1. orthorhombic CsNaTiO3 (Cmcm): DD-r²SCANH with spin-orbit coupling theoretical bandgap energy 6.6 eV
2. tetragonal BaTl2Ga2 (I4/mmm): DFT (r2SCAN) theoretical bandgap energy 0.0 eV
3. monoclinic Pb5Sn(CO3)6 (Cm): hybrid DFT (HSE06) theoretical bandgap energy 4.2 eV
4. orthorhombic SnAs2S (Pmn2_1): hybrid DFT (HSE06) theoretical bandgap energy 0.8 eV
5. trigonal Mg2SnSb2 (P-3m1): r²SCAN+rVV10 theoretical bandgap energy 0.6 eV
6. tetragonal BeO (P4_2/mnm): hybrid DFT (HSE06) theoretical bandgap energy 9.1 eV [experiment: BeO (wurtzite, P63mc): band gap = 10.6 eV]
7. Li2BeC (P3m1): hybrid DFT (HSE06) theoretical bandgap energy 0.2 eV
8. AgH3F4 (C2/m): r²SCAN+D4 theoretical bandgap energy 3.1 eV
9. hexagonal SrPd2Ge (P6_3/mmc): DFT (r2SCAN) theoretical bandgap energy 0.0 eV
10. hexagonal Sc3Ru3GeAs2 (P-62m): DFT (r2SCAN) theoretical bandgap energy 0.0 eV
11. tetragonal SrGeF4 (P4/nmm): hybrid DFT (HSE06) theoretical bandgap energy 5.3 eV
12. tetragonal HfNi2Si2 (I4/mmm): DFT (r2SCAN) theoretical bandgap energy 0.0 eV
13. monoclinic RbGaAl2Te5 (Cm): hybrid DFT (HSE06) theoretical bandgap energy 1.5 eV
14. hexagonal Lu5NiPb3 (P6_3/mcm): DFT (r2SCAN) theoretical bandgap energy 0.0 eV
15. hexagonal RbBC7 (P-6m2): DFT (r2SCAN) theoretical bandgap energy 0.5 eV
16. cubic Na3PSe4: DD-r²SCANH with spin-orbit coupling theoretical bandgap energy 2.7 eV
17. Si2HI (P3m1): hybrid DFT (HSE06) theoretical bandgap energy 1.9 eV
18. rhombohedral Y5C3H4 (R-3m): DFT (r2SCAN) theoretical bandgap energy 0.0 eV
19. monoclinic CuAlBr2Cl2 (C2): hybrid DFT (HSE06) theoretical bandgap energy 4.4 eV [experiment: CuAlBr2Cl2 (alloy, P-42c): optical gap = 4.39 eV (diffuse reflectance onset)]
20. Ag5SbSe4Br2 (Amm2): r²SCAN+rVV10 theoretical bandgap energy 0.6 eV
21. Pb2OS (P21/m): hybrid DFT (HSE06) theoretical bandgap energy 1.6 eV
22. orthorhombic PtSnS (Pca2_1): hybrid DFT (HSE06) theoretical bandgap energy 1.0 eV
23. BiInSe3 (R3m): hybrid DFT (HSE06) theoretical bandgap energy 1.2 eV [experiment: BiInSe3 (alloy, R-3m): band gap = 0.85 eV (film, optical)]
24. rhombohedral Y2NbRu3 (R-3m): DFT (r2SCAN) theoretical bandgap energy 0.0 eV